compound & symmetry & functional & result & lab value \\
\hline
orthorhombic Fe2DySiC(110) slab & Cmcm, orthorhombic & DFT-r2SCAN & vacuum work function 2.91 eV & - \\
orthorhombic AgCuS (silver copper sulfide) & Pnma, orthorhombic & DFT-HSE06 & computed minimum direct energy gap 1.22 eV; computed band gap including spin-orbit coupling 1.22 eV & AgCuS (room-temperature orthorhombic (beta), Cmc21): band gap 0.9 eV (optical diffuse reflectance), band gap 1.25 eV (powder, 300 K, diffuse reflectance) \\
tetragonal Ta2SrKO6 & P4/mmm, tetragonal & DFT-PBEsol & formation energy per atom -2.90 eV per atom & - \\
monoclinic Nb3InO9(10-2) slab & P21, monoclinic & r2SCAN+rVV10 & electron affinity χ from a semilocal functional 4.78 eV; semi-local DFT ionization potential (IP) 8.02 eV & - \\